| formula | symmetry | case | measured | method | remark | result |
|---|---|---|---|---|---|---|
| Heusler FeCo2In | Fm-3m | +1.5% biaxial strain in the (001) plane | unstrained FeCo2In (Fm-3m): volume = 11.67 Å³/atom (diffraction) | PET-OMat-S (machine-learned potential) | - | volume 13.4 Å³/atom |
| Ni2GeSi | P4/mmm | - | - | LDA | doubtful: it relaxed to a cell whose proportions differ from the given one's by over 8% | formation energy -0.28 eV/atom |
| AgAu5AlSn | #160 | lattice parameters set to AgCu5AlSn values | - | PBEsol | - | density of states within about 0.2 eV of the Fermi level 0.234 states/eV per atom |
| MgIn2O4 | #227 | lattice parameters set to CdIn2O4 values | - | PET-OMat-S (machine-learned potential) | without LO-TO splitting | highest zone-center phonon frequency 498 cm-1 |
| MgBi2TiS6 | #146 | - | - | GW (G0W0 from PBE) | - | theoretical band gap 1.74 eV |
| TaMoN2 | #12 | - | - | PET-MAD-S 1.6 (machine-learned potential) | - | shear modulus (Hill average) 169.3 GPa; Young's modulus (Hill average) 421.9 GPa |
| Ti3Nb3Al2C4 | P3m1 | -1% uniaxial strain along [11-20] | - | PBEsol | - | density of states within about 0.4 eV of the Fermi level 0.320 states/eV per atom; energy relative to the unstrained cell 1.320 meV/atom; uniaxial stress, positive in tension -3.180 GPa |
| ordered Cd0.5Zn0.5S | #156 | - | - | PBEsol | without LO-TO splitting | highest zone-center phonon frequency 326 cm-1 |
| Ti4C3N | Pm-3m | - | - | PET-OMAD-S (machine-learned potential) | - | bulk modulus 262 GPa |
| Ge2SSe | Pmn21 | +1.6% biaxial strain in the (010) plane, other dimensions held | unstrained Ge2SSe (alloy, Pnma): band gap = 1.38 eV (polarised absorption and photoreflectance) | PBE0@PBE | - | theoretical band gap 2.34 eV |
| LiGaS2 | R3m | - | - | SevenNet-0 (machine-learned potential) | - | elastic constant C44 11.13 GPa |
| GePb2O6 | #21 | - | - | r2SCAN | - | formation energy -0.87 eV/atom |